Calculated properties

a hybrid's calculation of manganese's light (HSE06 ΔSCF on r2SCAN+U's structure, scaled to measurement) predicts that GaZnMgS3Cl [P2/c, #13] has an energy of Mn²⁺'s emission of 1.66 eV.
a hybrid's calculation of manganese's light (HSE06 ΔSCF on r2SCAN+U's structure, scaled to measurement) predicts that SrCaMgSi2O7 [Cmm2] has an energy of Mn²⁺'s emission of 2.29 eV.
a hybrid's calculation of manganese's light (HSE06 ΔSCF on r2SCAN+U's structure, scaled to measurement) predicts that MgSO4 (magnesium sulphate) [I4_1/a, #88] has an energy of Mn²⁺'s emission of 2.21 eV.
a hybrid's calculation of manganese's light (HSE06 ΔSCF on r2SCAN+U's structure, scaled to measurement) gives LuLaCaO2F4 [P3m1, #156] an energy of Mn²⁺'s emission of 2.45 eV.